PBE+U gives ErGd2Ni (space group Pnma) an a-axis lattice constant of 6.919 Å, a b of 9.733 Å and a cell length c of 6.307 Å.
r²SCAN predicts that CuCo8NbTi2 (space group Pmm2, #25) (+1% biaxial strain in the (001) plane) has an a-axis lattice constant of 4.673 Å, a b of 4.678 Å, a cell length c of 6.507 Å, a density of 8.447 g/cm^3, a nearest-neighbor distance averaged over all atoms of 2.418 Å and a shortest Co–X distance (X in the first shell) of 2.301 Å.
PBEsol predicts that PbGe5C2 (space group P3m1, #156) (at 16 GPa) has an a-axis lattice constant of 3.096 Å, a cell length c of 14.75 Å, a density of 8.061 g/cm^3, a nearest-neighbor distance averaged over all atoms of 2.168 Å, a shortest Pb–X distance (X in the first shell) of 2.760 Å and a longest Pb bond length in the first coordination shell of 3.096 Å.
PBEsol predicts that NiCoFe2B2 (space group Pma2, #28) has an a-axis lattice constant of 4.190 Å, a b of 4.944 Å, a cell length c of 4.942 Å, a density of 8.141 g/cm^3, a nearest-neighbor distance averaged over all atoms of 2.108 Å and a shortest Ni–X distance (X in the first shell) of 2.129 Å.
PBEsol predicts that Ag3Cu2NiSn2 (space group R3m) has an a-axis lattice constant of 4.473 Å, a cell length c of 22.09 Å, a density of 9.721 g/cm^3, a nearest-neighbor distance averaged over all atoms of 2.672 Å, a shortest Ag–X distance (X in the first shell) of 2.667 Å and a longest Ag bond length in the first coordination shell of 3.291 Å.
PBE+D3(BJ) gives ordered InSe0.5S0.5 (space group P-6m2, #187) an a-axis lattice constant of 3.959 Å, a cell length c of 16.30 Å, a density of 5.113 g/cm^3 and a nearest-neighbor distance averaged over all atoms of 2.598 Å.
PBEsol gives Fe2BiTiO6 (space group R3, #146) (+4.5% biaxial strain in the (0001) plane) an a-axis lattice constant of 5.507 Å, a cell length c of 13.27 Å, a density of 6.639 g/cm^3, a nearest-neighbor distance averaged over all atoms of 2.022 Å, a shortest Bi–X distance (X in the first shell) of 2.315 Å and a longest Bi bond length in the first coordination shell of 2.469 Å.
PBEsol gives Ru2WTa (space group Pmmm, #47) (at 15 GPa) an a-axis lattice constant of 2.835 Å, a b of 3.594 Å, a cell length c of 5.640 Å, a density of 16.38 g/cm^3, a nearest-neighbor distance averaged over all atoms of 2.682 Å and a shortest Ta–X distance (X in the first shell) of 2.701 Å.
rev-vdW-DF2 gives Sn3ZnO4 (space group P4mm, #99) (at 0.5 GPa) an a-axis lattice constant of 3.864 Å, a cell length c of 9.258 Å, a density of 5.833 g/cm^3, a nearest-neighbor distance averaged over all atoms of 2.155 Å, a shortest O–X distance (X in the first shell) of 2.005 Å and a longest O bond length in the first coordination shell of 2.263 Å.
PBE predicts that ordered Al0.75In0.25As (space group P-43m, #215) has an a-axis lattice constant of 5.840 Å, a density of 4.131 g/cm^3 and a nearest-neighbor distance averaged over all atoms of 2.512 Å.
PBE predicts that Ge5Si3 (space group Cm) (-3% uniaxial strain along [010]) has an a-axis lattice constant of 14.89 Å, a b of 3.858 Å, a cell length c of 6.939 Å, a density of 4.212 g/cm^3, a nearest-neighbor distance averaged over all atoms of 2.406 Å and a shortest Si–X distance (X in the first shell) of 2.368 Å.
In experiments on CuBiSeO (P4/nmm), a = 3.927, c = 8.926 Å (powder XRD) and the density is 8.9 g/cm³ (298 K, theoretical density from unit cell). r²SCAN gives CuBiSeO (space group P4/nmm, #129) an a-axis lattice constant of 3.922 Å, a cell length c of 9.021 Å, a density of 8.794 g/cm^3, a nearest-neighbor distance averaged over all atoms of 2.417 Å, a shortest Bi–X distance (X in the first shell) of 2.330 Å and a longest Bi bond length in the first coordination shell of 2.330 Å.
PBE predicts that Ti2N2O (space group Cc) (-3.6% biaxial strain in the (001) plane) has an a-axis lattice constant of 8.462 Å, a b of 4.980 Å, a cell length c of 5.634 Å, a density of 4.548 g/cm^3, a nearest-neighbor distance averaged over all atoms of 1.864 Å and a shortest N–X distance (X in the first shell) of 1.836 Å.
PBEsol predicts that SnHfPb2O6 (space group P4/m, #83) has an a-axis lattice constant of 5.716 Å, a cell length c of 4.161 Å, a density of 9.862 g/cm^3, a nearest-neighbor distance averaged over all atoms of 2.175 Å, a shortest O–X distance (X in the first shell) of 2.047 Å and a longest O bond length in the first coordination shell of 2.081 Å.
rev-vdW-DF2 gives Sn2SeCTe5 (space group P3m1) (at 2 GPa) an a-axis lattice constant of 4.073 Å, a cell length c of 16.63 Å, a density of 6.718 g/cm^3 and a nearest-neighbor distance averaged over all atoms of 2.834 Å.
PBE+D3(BJ) gives ordered AlSe0.75S0.25 (space group P3m1, #156) (-1.5% biaxial strain in the (0001) plane) an a-axis lattice constant of 3.630 Å, a cell length c of 16.23 Å, a density of 3.378 g/cm^3, a nearest-neighbor distance averaged over all atoms of 2.404 Å, a shortest Se–X distance (X in the first shell) of 2.426 Å and a longest Se bond length in the first coordination shell of 2.427 Å.
When Ni3Mn (Pm-3m) is measured, a = 3.593 Å (L1_2). PBEsol gives L12 Ni3Mn an a-axis lattice constant of 3.504 Å, a density of 8.916 g/cm^3 and a nearest-neighbor distance averaged over all atoms of 2.478 Å.
PBE gives TiTaW2N4 (space group P3m1) (at 1.5 GPa) an a-axis lattice constant of 3.068 Å, a cell length c of 12.02 Å, a density of 11.06 g/cm^3, a nearest-neighbor distance averaged over all atoms of 1.959 Å, a shortest Ta–X distance (X in the first shell) of 1.990 Å and a longest Ta bond length in the first coordination shell of 2.107 Å.
PBE gives AlAu2Mg (space group P6_3/mmc, #194) an a-axis lattice constant of 4.412 Å, a cell length c of 8.714 Å, a density of 10.06 g/cm^3, a nearest-neighbor distance averaged over all atoms of 2.723 Å, a shortest Au–X distance (X in the first shell) of 2.658 Å and a longest Au bond length in the first coordination shell of 2.966 Å.
PBEsol predicts that NbTaLi2O6 (space group C2, #5) (+0.5% uniaxial strain along [001]) has an a-axis lattice constant of 5.041 Å, a b of 9.593 Å, a cell length c of 5.069 Å, a density of 5.323 g/cm^3, a nearest-neighbor distance averaged over all atoms of 1.978 Å and a shortest O–X distance (X in the first shell) of 1.950 Å.
PBEsol predicts that InNi2Sb (space group P2_1, #4) (at 6 GPa) has an a-axis lattice constant of 4.861 Å, a b of 5.006 Å, a cell length c of 5.029 Å, a density of 9.644 g/cm^3, a nearest-neighbor distance averaged over all atoms of 2.541 Å and a shortest Sb–X distance (X in the first shell) of 2.503 Å.
PBE predicts that SnHfS4 (space group Imma, #74) (-0.75% biaxial strain in the (010) plane) has an a-axis lattice constant of 7.280 Å, a b of 7.470 Å, a cell length c of 10.55 Å, a density of 4.926 g/cm^3, a nearest-neighbor distance averaged over all atoms of 2.569 Å and a shortest Sn–X distance (X in the first shell) of 2.588 Å.
r²SCAN gives ordered Ge0.375Si0.625 (space group Cm, #8) (at 8 GPa) an a-axis lattice constant of 14.15 Å, a b of 3.789 Å, a cell length c of 6.552 Å, a density of 3.823 g/cm^3, a nearest-neighbor distance averaged over all atoms of 2.316 Å and a shortest Ge–X distance (X in the first shell) of 2.326 Å.
PBEsol gives HfWCo (space group Fmmm) (-0.75% biaxial strain in the (100) plane) an a-axis lattice constant of 4.949 Å, a b of 8.486 Å, a cell length c of 8.574 Å, a density of 15.54 g/cm^3, a nearest-neighbor distance averaged over all atoms of 2.546 Å and a shortest Co–X distance (X in the first shell) of 2.474 Å.
When GaZn2CuS4 (I-42m) is measured, a = 5.363, c = 10.587 Å (299 K, diffraction). PBEsol gives stannite-type GaZn2CuS4 an a-axis lattice constant of 5.320 Å, a cell length c of 10.59 Å, a density of 4.347 g/cm^3, a nearest-neighbor distance averaged over all atoms of 2.287 Å, a shortest Ga–X distance (X in the first shell) of 2.291 Å and a longest Ga bond length in the first coordination shell of 2.291 Å.
PBEsol gives V3Mn3Sn2 (space group Pm) (-2% uniaxial strain along [010]) an a-axis lattice constant of 5.323 Å, a b of 4.177 Å, a cell length c of 5.441 Å, a density of 8.282 g/cm^3, a nearest-neighbor distance averaged over all atoms of 2.421 Å and a shortest V–X distance (X in the first shell) of 2.257 Å.
When CaZrO3 (Pm-3m) is measured, a = 4.02 Å (diffraction). When CaZrO3 (perovskite type, Pnma) is measured, the density is 4.621 g/cm³ (X-ray cell volume). PBEsol gives cubic perovskite calcium zirconium trioxide an a-axis lattice constant of 4.095 Å, a density of 4.335 g/cm^3, a nearest-neighbor distance averaged over all atoms of 2.217 Å, a shortest Ca–X distance (X in the first shell) of 2.896 Å and a longest Ca bond length in the first coordination shell of 2.896 Å.
PBE gives Sb2FeGaO6 (space group R3, #146) (-4.5% biaxial strain in the (0001) plane) an a-axis lattice constant of 5.398 Å, a cell length c of 14.66 Å, a density of 6.264 g/cm^3, a nearest-neighbor distance averaged over all atoms of 1.946 Å, a shortest O–X distance (X in the first shell) of 1.906 Å and a longest O bond length in the first coordination shell of 2.197 Å.
PBEsol gives Ga2NAs (space group P3m1, #156) (+1.2% biaxial strain in the (0001) plane) an a-axis lattice constant of 3.614 Å, a cell length c of 5.989 Å, a density of 5.598 g/cm^3, a nearest-neighbor distance averaged over all atoms of 2.098 Å, a shortest N–X distance (X in the first shell) of 1.948 Å and a longest N bond length in the first coordination shell of 2.145 Å.
PBE gives V5Sb3P (space group P6_3/mcm, #193) an a-axis lattice constant of 7.806 Å and a cell length c of 5.567 Å.
PBE predicts that ZnSc2PbO6 (space group P-6m2) has an a-axis lattice constant of 3.619 Å, a cell length c of 11.43 Å, a density of 5.873 g/cm^3 and a nearest-neighbor distance averaged over all atoms of 2.068 Å.
PBE predicts that TiZrBa2O6 (space group P4/mmm, #123) (-1.5% biaxial strain in the (001) plane) has an a-axis lattice constant of 5.733 Å, a cell length c of 4.191 Å, a density of 6.144 g/cm^3, a nearest-neighbor distance averaged over all atoms of 2.185 Å, a shortest Zr–X distance (X in the first shell) of 2.087 Å and a longest Zr bond length in the first coordination shell of 2.096 Å.